LDA gives tetragonal CsBr2F [#123] (+1% (001) biaxial strain) a calculated minimum direct band gap of 1.714 eV. PBE predicts that Mg2ZnO3 [I4/mmm] has a calculated minimum direct band gap of 3.418 eV. HSE06 gives antifluorite Rb2O a calculated minimum direct band gap of 3.532 eV. HSE06@PBE gives rock-salt PbSe [#225] a calculated minimum direct band gap of 0.564 eV. Experiment gives it a smallest direct gap of 0.29 eV (rocksalt, 300 K, direct). LDA gives cubic Al3InAs4 [#215] a calculated minimum direct band gap of 1.359 eV. HSE06@PBE predicts that CuAu-ordered InGaP2 [P-4m2] has a calculated minimum direct band gap of 1.743 eV. Measurements on Ga0.5In0.5P (alloy, F-43m) find a band gap of 1.98 eV. PBE0@PBE predicts that trigonal ZnMgSSe [#156] (-1.5% (0001) biaxial strain) has a calculated minimum direct band gap of 3.478 eV. PBE gives w-BN (biaxially strained by -3.6% in the (10-10) plane, cell otherwise fixed) a calculated minimum direct band gap of 7.827 eV. In experiments on BN (hexagonal (h-BN), P63/mmc), the smallest direct gap is 6.4 eV (film, 300 K, photocurrent spectroscopy). PBE+D4 gives InN (+1.2% (0001) biaxial strain) (remark: doubtful: the gap is so narrow that the bands may be crossed or inverted) a calculated minimum direct band gap of 0.042 eV. When unstrained InN (P63mc) is measured, the band gap is 0.7 eV (approximate). GW (G0W0@PBEsol) predicts that trigonal AlYN2 [#156] (biaxially strained by +2% in the (0001) plane, cell otherwise fixed) has a calculated minimum direct band gap of 3.065 eV. r²SCAN+D3(BJ) predicts that CdTe (+2.4% strain along [110], no Poisson relaxation) has a calculated minimum direct band gap of 1.081 eV. In the lab, unstrained CdTe (sphalerite, F-43m) shows a band gap of 1.5 eV (at Γ). PBE0 gives zinc-blende SiGe a calculated minimum direct band gap of 3.078 eV.